Calculated properties

## ThCr2Si2-type LaCo2P2, (101) surface plane, 7.1 Å thick layer
DFT (PBEsol) results
net magnetization: 0.0 μB/atom

## MnFeTe2 (space group No. 164), (10-10) surface plane, 7.2 Å thick layer
DFT (PBE) results
net magnetization: 1.3 μB/atom

## NbV3O8 (space group No. 21)
DFT (PBEsol) results
net magnetization: 0.3 μB/atom

## B2 CoFe (space group Pm-3m)
DFT (PBE) results
net magnetization: 2.2 μB/atom
experiment: saturation moment per atom 2.35 μB (CsCl type (B2), atomically ordered)

## HfWV2O8 (space group No. 47)
DFT-LDA results
net magnetization: 0.3 μB/atom

## protactinium tetrabromide (space group No. 141), (101) surface plane, 11.8 Å thick layer
DFT (PBEsol) results
net magnetization: 0.2 μB/atom

## HfCoSi (space group No. 216), (110) surface plane, 6.1 Å thick layer
DFT (PBEsol) results
net magnetization: 0.0 μB/atom

## manganese disulfide (space group No. 205), (001) surface plane, 10.9 Å thick layer
WC results
net magnetization: 0.6 μB/atom

## rhodium, (311)-oriented film, ≈11 Å thick, Rh → Co substitution at the outermost Rh sites
DFT (PBE) results
net magnetization: 0.5 μB/atom

## CoLiO4 (space group No. 65)
DFT (PBEsol) results
net magnetization: 0.0 μB/atom

## europium monoxide, (110)-oriented film, ≈9 Å thick, Eu → Y substitution at the outermost Eu sites
DFT (PBEsol) results
net magnetization: 2.2 μB/atom

## Fe2Co (space group Fmmm)
WC results
net magnetization: 2.3 μB/atom

## FeNiB (space group No. 69), (110) surface plane, 7.1 Å thick layer
DFT (PBEsol) results
net magnetization: 0.7 μB/atom

## L21 VCo2Al
WC results
net magnetization: 0.5 μB/atom
experiment: saturation moment per atom 0.4875 μB

## Co (space group Fm-3m)
DFT (r2SCAN) results
net magnetization: 1.8 μB/atom
experiment: saturation moment per atom 1.74 μB (fcc, saturation magnetization)

## H2CrO2 (space group No. 36), two-dimensional structure, 2-layer stack
rVV10 results
remark: not the ground state
net magnetization: 0.8 μB/atom